{"compound": "PbZrN2", "space_group": "I-42d", "method": "r2SCANh", "calculated lowest direct band-gap energy E_dir [eV]": 1.268}
{"compound": "Cu₃PSSe₃", "space_group": "Cm", "method": "HSE06", "calculated lowest direct band-gap energy E_dir [eV]": 1.554, "direction-averaged hole mass mh (harmonic mean) [m_e]": 0.372}
{"compound": "PbO", "space_group": "P6₃mc", "method": "ωB97X", "calculated lowest direct band-gap energy E_dir [eV]": 6.822, "experimental value": "PbO (P4/nmm): smallest direct gap = 2.84 eV (300 K, optical absorption)"}
{"compound": "Li2ZnTi3O8", "space_group": "P213", "system": "+0.8% biaxial strain in the (001) plane", "method": "r2SCAN50", "calculated lowest direct band-gap energy E_dir [eV]": 8.446}
{"compound": "LiLuPdGe", "space_group": "F-43m", "method": "optB86b-vdW", "calculated lowest direct band-gap energy E_dir [eV]": 0.795}
{"compound": "MgIn₂Te₄", "space_group": "Ama2", "method": "r²SCAN", "calculated lowest direct band-gap energy E_dir [eV]": 0.921}
{"compound": "Pt8SeS7", "space_group": "P1", "method": "HSE06", "calculated lowest direct band-gap energy E_dir [eV]": 1.322}
{"compound": "InAl₂GaAs₂Bi₂", "space_group": "Cm", "method": "HSE06", "calculated lowest direct band-gap energy E_dir [eV]": 0.185}
{"compound": "CaAsO₃", "space_group": "R-3", "method": "HSE06", "calculated lowest direct band-gap energy E_dir [eV]": 3.119, "direction-averaged hole mass mh (harmonic mean) [m_e]": 0.873, "median optical transition energy [eV]": 7.872}
{"compound": "AlGaPbBr₆", "space_group": "R3", "system": "-0.5% uniaxial strain parallel to [11-20]", "method": "rev-vdW-DF2", "calculated lowest direct band-gap energy E_dir [eV]": 2.586}
{"compound": "Sc₂CuAgO₄", "space_group": "P-6m2", "method": "WC", "calculated lowest direct band-gap energy E_dir [eV]": 2.270}
{"compound": "Sr₄GeSeI₂", "space_group": "P2/m", "method": "HSE06", "calculated lowest direct band-gap energy E_dir [eV]": 0.670, "median optical transition energy [eV]": 4.033}
{"compound": "IrInS4", "space_group": "P2/m", "system": "on the lattice of IrAuS4", "method": "r2SCAN+D3(BJ)-ATM+SOC", "calculated lowest direct band-gap energy E_dir [eV]": 0.827}
{"compound": "PbGe₃SSe₃", "space_group": "Cm", "system": "-0.75% uniaxial strain parallel to [010]", "method": "HSE06", "calculated lowest direct band-gap energy E_dir [eV]": 0.867, "strain-induced change in total energy [meV atom⁻¹]": 0.259, "stress along the uniaxial loading direction (positive for tension) [GPa]": -0.429}
{"compound": "CdScSbS", "space_group": "R3m", "method": "r²SCAN", "calculated lowest direct band-gap energy E_dir [eV]": 0.883}
{"compound": "Rb₂TlAs", "space_group": "Amm2", "method": "HSE06", "calculated lowest direct band-gap energy E_dir [eV]": 0.714, "direction-averaged hole mass mh (harmonic mean) [m_e]": 0.686}
{"compound": "SnGeSe₂", "space_group": "Pm", "system": "-0.75% uniaxial strain parallel to [010]", "method": "HSE06@PBE", "calculated lowest direct band-gap energy E_dir [eV]": 1.339}
{"compound": "Y₂HfN₂S₂", "space_group": "I4/mmm", "method": "B3PW91", "calculated lowest direct band-gap energy E_dir [eV]": 2.052}
{"compound": "In3BAs4", "space_group": "Cm", "method": "HSE06", "calculated lowest direct band-gap energy E_dir [eV]": 0.228}
{"compound": "Pb3MgS4", "space_group": "P4/mmm", "system": "+1% biaxial strain in the (001) plane", "method": "SCAN0", "calculated lowest direct band-gap energy E_dir [eV]": 1.738}
{"compound": "RuO4", "space_group": "C2/c", "method": "GW (G₀W₀@r2SCAN)", "calculated lowest direct band-gap energy E_dir [eV]": 4.904}
{"compound": "beta-tridymite SiO₂", "system": "shear strain of +2.4% between the [1-100] and [0001] directions", "method": "BLYP", "calculated lowest direct band-gap energy E_dir [eV]": 5.471, "experimental value": "unstrained SiO2 (P42/mnm): optical gap = 8.75 eV (single crystal, 290 K, optical absorption threshold)"}
{"compound": "CsRbNiC₂", "space_group": "P-6m2", "system": "keeping the CsRbPtC₂ lattice", "method": "HSE06", "calculated lowest direct band-gap energy E_dir [eV]": 1.882}
{"compound": "Cu4CdHgBr8", "space_group": "Amm2", "method": "LDA", "calculated lowest direct band-gap energy E_dir [eV]": 0.267}
{"compound": "SbF₃", "space_group": "Ama2", "method": "GW (G₀W₀@r2SCAN)", "calculated lowest direct band-gap energy E_dir [eV]": 7.599, "median optical transition energy [eV]": 10.80}
{"compound": "ZnGaF5", "space_group": "Immm", "method": "PBEsol", "calculated lowest direct band-gap energy E_dir [eV]": 4.012}
{"compound": "BiS2", "space_group": "C2/m", "system": "+0.8% uniaxial strain along [001]", "method": "HSE06+D3(BJ)", "calculated lowest direct band-gap energy E_dir [eV]": 1.942}
{"compound": "NaLiMgZrSe₄", "space_group": "P2/m", "system": "-1% uniaxial strain parallel to [100]", "method": "r²SCAN", "calculated lowest direct band-gap energy E_dir [eV]": 0.849}
{"compound": "B3 BeTe", "system": "-1.2% uniaxial strain parallel to [110]", "method": "PBEsol", "calculated lowest direct band-gap energy E_dir [eV]": 3.445, "experimental value": "unstrained BeTe (zinc blende, F-43m): smallest direct gap = 4.1 eV (300 K, optical reflection)"}
{"compound": "C₅H₅NO₃S", "space_group": "P2₁/c", "system": "under an applied pressure of 6 GPa", "method": "HSE06+D3", "calculated lowest direct band-gap energy E_dir [eV]": 4.162, "direction-averaged hole mass mh (harmonic mean) [m_e]": 2.415}
{"compound": "Hf₂TiSiO₈", "space_group": "Cmm2", "method": "HSE03", "calculated lowest direct band-gap energy E_dir [eV]": 3.446}
{"compound": "K3SbO4", "space_group": "P-43n", "system": "on the lattice of Ag3SbO4", "method": "vdW-DF3-opt2", "calculated lowest direct band-gap energy E_dir [eV]": 3.314}